Calculated properties

compound; space group; system; method; remark; result; lab value
tetragonal BaO₂; -; -; r²SCAN+rVV10; -; average volume per atom 16.3 Å³ per atom; volume 16.52 Å³/atom (diffraction)
orthorhombic Ba₃Ag₂AuSb₃; Cmcm; -; DFT-PBE; -; "ρ 6.84 g/cm3; signed distance to the hull of all other phases (positive above) 3 meV per atom; cohesive energy (E_coh) 3.27 eV atom⁻¹; Fermi-level density of states 0.015 per eV per atom"; -
orthorhombic Rb₂PuCl₅; Pnma; -; r²SCAN+rVV10; -; calculated smallest direct gap 0.96 eV; -
Ca2YN2; P63/mmc; -; DFT-r2SCAN; -; average volume per atom 20.1 Å³ per atom; -
Rb2PdI3Br; Amm2; -; r²SCAN+rVV10; -; net magnetic moment μ 0.00 Bohr magnetons per atom; -
orthorhombic NaLaZr₂O₆; Imm2; -; DFT-r2SCAN; -; average volume per atom 13.5 Å³ per atom; -
monoclinic Na₂Ag₅F₈; C2/m; -; DFT-r2SCAN; -; average volume per atom 14.7 Å³ per atom; -
triclinic Hg₂PdI₆; P1̄; -; optB86b-vdW; -; ΔEf -0.20 eV atom⁻¹; -
η-W₃Ni₃C; -; -; r²SCAN+rVV10; -; "ρ 14.84 g/cm3; signed distance to the hull of all other phases (positive above) 76 meV per atom; cohesive energy (E_coh) 6.83 eV atom⁻¹; Fermi-level density of states 0.87 per eV per atom"; -
MgSbS2Br; C2/m; -; r²SCAN+rVV10; -; ΔEf -1.04 eV atom⁻¹; -
rhombohedral PmSmN₂; R3̄m; -; r²SCAN+rVV10; 4f moments left out; net magnetic moment μ 0.00 Bohr magnetons per atom; -
trigonal BaNb₂O₆; P3̄c1; spin-restricted; DFT-r2SCAN; -; average volume per atom 15.7 Å³ per atom; BaNb2O6 (P21/c): volume 13.86 Å³/atom (diffraction)
orthorhombic CsCuCl₂; Immm; spin-restricted; DFT-r2SCAN; -; "ρ 3.78 g/cm3; cohesive energy (E_coh) 3.24 eV atom⁻¹"; -
La2Y2GeH2TeS2; R3m; -; optB86b-vdW; -; average volume per atom 21.3 Å³ per atom; -
triclinic NaCu₂VSe₄; P1; -; r²SCAN+rVV10; -; "ρ 4.57 g/cm3; signed distance to the hull of all other phases (positive above) 21 meV per atom; cohesive energy (E_coh) 3.84 eV atom⁻¹"; -
BIBO (BiB₃O₆); -; -; an optimally tuned hybrid (PBE-based, with a spin-orbit correction); -; calculated optimally tuned hybrid-functional separation between the lowest direct gap and the fundamental gap 0.26 eV; -
LiURuO6; P-31c; -; DFT-r2SCAN; -; "largest atomic magnetic moment 1.48 μB; magnetisation μ0M 0.00 T; energy change from FM to the most stable non-FM ordering -24 meV per magnetic atom"; -
monoclinic RaTe₂; C2/c; -; DFT-r2SCAN; -; "ρ 6.00 g/cm3; signed distance to the hull of all other phases (positive above) 10 meV per atom; cohesive energy (E_coh) 3.34 eV atom⁻¹"; -
cubic Laves phase GdNi₂; -; -; DFT-PBE; -; "largest atomic magnetic moment 6.95 μB; magnetisation μ0M 0.00 T; Fermi-level spin polarization magnitude 0.0 %; energy change from FM to the most stable non-FM ordering -3 meV per magnetic atom"; saturation magnetisation 1.696 T (MgCu2 type, 0 K)
hexagonal CsHgBO₃; P6̄; -; r²SCAN+rVV10; -; "ρ 5.66 g/cm3; signed distance to the hull of all other phases (positive above) 100 meV per atom; cohesive energy (E_coh) 4.42 eV atom⁻¹"; -
tetragonal Rb₂FeBr₅; I4mm; -; r²SCAN+rVV10; -; "largest atomic magnetic moment 3.79 μB; magnetisation μ0M 0.00 T; energy change from FM to the most stable non-FM ordering -38.5 meV per magnetic atom"; -
monoclinic TlCdO₂Cl; C2/m; -; DFT-HSE06; -; ΔEf -0.77 eV atom⁻¹; -
MgZn2-type CrBe₂; -; spin-restricted; DFT-r2SCAN; -; ΔEf -0.14 eV atom⁻¹; -
rhombohedral Pb₃S₂I₂; R3̄m; -; DFT-r2SCAN; -; high-frequency dielectric constant ε∞ (r2SCAN) 8.92; -